Crystal, Space group, Theory, Atomic volume [Å^3/atom], experimental value
ReK2H9, "P-62m, No. 189", optB88-vdW, 11.8, volume 12.30 Å³/atom (diffraction)
NiTa2S5, "Cmcm, No. 63", DFT (PBE), 22.7, -
Bi6Cu3S10I, Pnma, optB88-vdW, 24.4, "volume 23.98 Å³/atom (296 K, diffraction)"
perovskite TaKO3, -, rVV10, 13.2, "volume 12.69 Å³/atom (298 K, diffraction)"